[r2SCAN] La3Mg5Ag2 (P4/mbm): shear modulus = 20.7 GPa, Young's modulus = 53.8 GPa, Poisson ratio = 0.30, density = 4.69 g/cm³, hydrostatic bulk modulus = 44.6 GPa, universal anisotropy index = 1.3
[r2SCAN+rVV10] C₃H₃KO₃ (potassium pyruvate) (P2₁/c): shear modulus = 6.3 GPa, Young's modulus = 16.7 GPa, Poisson ratio = 0.33, density = 1.74 g/cm³, hydrostatic bulk modulus = 14.2 GPa, universal anisotropy index = 1.8
[r2SCAN] Er₂Ti₂O₇ (erbium dititanate) (Fd3̄m): shear modulus = 114 GPa, Young's modulus = 290 GPa, Poisson ratio = 0.27, density = 7.14 g/cm³, hydrostatic bulk modulus = 211 GPa, universal anisotropy index = 0.03; vs experimental value: density 7000 kg/m³, or 7 g/cm³, bulk modulus 220 GPa (cubic pyrochlore, powder, high-pressure XRD equation of state)
[r2SCAN] Rb₂BaCr₂O₈ (R3̄m): shear modulus = 17.7 GPa, Young's modulus = 46.2 GPa, Poisson ratio = 0.31, density = 4.16 g/cm³, hydrostatic bulk modulus = 40.5 GPa, universal anisotropy index = 0.31
[r2SCAN] RuPSe (P21/c): shear modulus = 113 GPa, Young's modulus = 276 GPa, Poisson ratio = 0.22, density = 7.12 g/cm³, hydrostatic bulk modulus = 163 GPa, universal anisotropy index = 0.37; vs experimental value: density 7.14 g/cm³ (arsenopyrite type, 298 K, X-ray density)
[r2SCAN+U] Ce₃(BO₃)₂Cl₃ (P6₃/m): shear modulus = 26.2 GPa, Young's modulus = 69.6 GPa, Poisson ratio = 0.33, density = 4.98 g/cm³, hydrostatic bulk modulus = 66.0 GPa, universal anisotropy index = 4.8
[r2SCAN] ZnS₂O₇ (zinc pyrosulfate) (P1̄): shear modulus = 20.9 GPa, Young's modulus = 51.8 GPa, Poisson ratio = 0.24, density = 3.03 g/cm³, hydrostatic bulk modulus = 26.1 GPa, universal anisotropy index = 1.6
[r2SCAN] Ca₂GeO₄ (dicalcium germanate) (Fddd): shear modulus = 44.8 GPa, Young's modulus = 117 GPa, Poisson ratio = 0.31, density = 3.69 g/cm³, hydrostatic bulk modulus = 100 GPa, universal anisotropy index = 1.0; vs experimental value: Ca2GeO4 (γ, olivine type, Pnma): density 3.53 g/cm³